Simulation summary

MgFe4Sn6 (space group I-42m), (001) surface, 9.5 Å film; HSE06; computed VBM–CBM gap 0.00 eV
Co<sub>2</sub>Pt, slab cut parallel to the (110) plane, ~7 Å thick ({100} of the parent cubic lattice); AM05; computed VBM–CBM gap 0.00 eV
MgPd<sub>3</sub>P (space group #11); HSE06; computed VBM–CBM gap 0.00 eV
Ca<sub>2</sub>AlF<sub>8</sub>, slab cut parallel to the (100) plane, thickness t ≈ 13 Å (ordered-cell indices), Sr substitution at the outermost Ca sites; SG4; computed VBM–CBM gap 0.00 eV
Ti<sub>2</sub>Co<sub>3</sub>Al (space group #65); r2SCAN; computed VBM–CBM gap 0.00 eV
CsZnInCl<sub>6</sub> (space group #149); r2SCAN; computed VBM–CBM gap 4.37 eV
lead(II) oxide (PbO) (space group #62), freestanding sheet, 4-layer-thick film; BEEF-vdW; computed VBM–CBM gap 1.92 eV [experiment: PbO (P4/nmm): band gap 1.94 eV (an indirect gap, at 300 K, by optical absorption, on a single crystal)]
TiVMo2N4 (space group P-6m2), (11-20) surface, 7.0 Å film; HSE12; computed VBM–CBM gap 0.00 eV
ordered Sc<sub>0.75</sub>Ga<sub>0.25</sub>N (space group #12), (010) face, 4.7-Å-thick slab; HSE06; computed VBM–CBM gap 1.45 eV
Cs3Ag2Cl3Br2 (space group I4/mmm); HISS; computed VBM–CBM gap 3.55 eV
Ti<sub>4</sub>SnC<sub>2</sub>P (space group #187), (11-20) face, 6.3-Å-thick slab; HSE06; computed VBM–CBM gap 0.00 eV
BaLa<sub>3</sub> (space group #123), (110) face, 7.9-Å-thick slab; HISS; computed VBM–CBM gap 0.00 eV